## V6RhGa (Pm-3), Fe replacing Rh, site fraction 1/4
DFT-LDA results
density of states within about 0.4 eV of the Fermi level: 1.099 states/eV per atom

## WMoGeSi3 (Cmcm), (0 1 0) face, t_film = 4.0 Å
HISS results
work function: 4.66 eV

## LaAg4Al2 (I4/mmm), (1 0 0) face, t_film = 3.5 Å
hybrid DFT (HSE06) results
remark: doubtful
density of states within about 0.2 eV of the Fermi level: 0.485 states/eV per atom

## CuZn2GaSe4 (R3m), neutral vacancy on the Zn sublattice (site 2 of 2), 32-atom supercell
r²SCAN+D4 results
remark: doubtful: the average over energy may be far from the value at the Fermi level itself, and can even change the other way
density of states within about 0.4 eV of the Fermi level: 0.146 states/eV per atom

## IrRhNi2Al4 (R-3m), (11-20) surface, 10.4 Å film
DFT (r2SCAN) results
surface energy: 1.65 J/m²

## monazite-type CaSO4 (P21/c), neutral O interstitial, 24-atom cell, from the pure elements
SevenNet-l3i5 (machine-learned potential) results
formation energy: 2.50 eV

## zircon-type lutetium orthovanadate (I41/amd), Pb replacing Lu, site fraction 1/6
DFT (PBEsol) results
calculated widest gap near the Fermi level: 1.670 eV
calculated gap between filled and empty levels: 0.000 eV
experimental value: undoped LuVO4 (I41/amd): band gap 3.79 eV (normal-incidence reflectance maximum)

## B20 NiSi (P213), Hf substituting for Ni, 1 in 16
DFT (r2SCAN) results
lattice constant a: 4.527 Å
mean distance from the doped site to its 7 nearest neighbours: 2.568 Å
change in volume per atom: 4.239 %

## Mg8LaSb6 (R-3), As replacing Sb, site fraction 1/12
DFT (r2SCAN) results
substitution energy: -0.49 eV

## ordered Cd0.25Hg0.75As2 (C222)
hybrid DFT (HSE06) results
calculated band gap: 0.00 eV

## AlAsSe3 (C2/m), neutral antisite Al on the As sublattice, relative to the pure elements, supercell of 30 atoms
r²SCAN+rVV10 results
formation energy: -1.65 eV

## Cr3N2 (C2/m)
DFT (PBEsol) results
density of states within about 0.4 eV of the Fermi level: 0.820 states/eV per atom

## BaTeS3 (Pnma), Pb replacing Ba, site fraction 1/8
SCAN+rVV10 results
remark: doubtful: it includes the strain energy of another functional's geometry
substitution energy: 4.58 eV

## chalcopyrite copper aluminum diselenide, Ti replacing Cu, site fraction 1/10
r²SCAN50 results
remark: doubtful
calculated widest gap near the Fermi level: 3.296 eV
net spin moment of the cell: 3 μB
experimental value: undoped CuAlSe2 (chalcopyrite, I-42d): band gap 2.71 eV

## MgY4Te5 (I4/m)
PET-OMat-S (machine-learned potential) results
bulk modulus: 54 GPa

## CoS2O6F2 (cobalt(II) fluorosulfate) (P-3)
LDA+U results
largest spin moment on one atom: 2.655 μB

## InAlTe3 (P21/c), (1 0 0) face, t_film = 12.4 Å
mBEEF results
remark: doubtful: it includes the strain energy of another functional's geometry
surface energy: 0.09 J/m²

## Mg4SnSb (P4/mmm), (1 0 1) face, t_film = 7.8 Å
DFT-LDA results
calculated band gap: 0.00 eV

## CaTi2Ir2 (I4/mmm), neutral antisite Ca on the Ti sublattice, relative to the pure elements, supercell of 25 atoms
hybrid DFT (HSE06) results
remark: doubtful: it includes the strain energy of another functional's geometry
formation energy: 2.23 eV

## ordered Cd0.75Zn0.25S (R3m), (11-20) face, t_film = 8.1 Å
HISS results
calculated band gap: 3.25 eV

## Hf2MnB2 (P4/mbm), (1 0 1) face, t_film = 7.3 Å
SevenNet-l3i5 (machine-learned potential) results
surface energy: 2.92 J/m²

## Ba2TlNbO6 (C2/m), Cl replacing O (4-fold site), site fraction 1/24
DFT (r2SCAN) results
lattice constant a: 10.41 Å
lattice constant b: 6.116 Å
lattice constant c: 6.102 Å
mean distance from the doped site to its nearest neighbour: 2.568 Å
change in volume per atom: 4.555 %

## In7AsSb6 (I-4m2), neutral Sb self-interstitial, 28-atom supercell
hybrid DFT (HSE06) results
calculated gap between filled and empty levels: 0.000 eV

## Ca4Cu3AgTe4F4 (I-42m)
PBEsol+D3 results
electron effective mass: 0.22 electron masses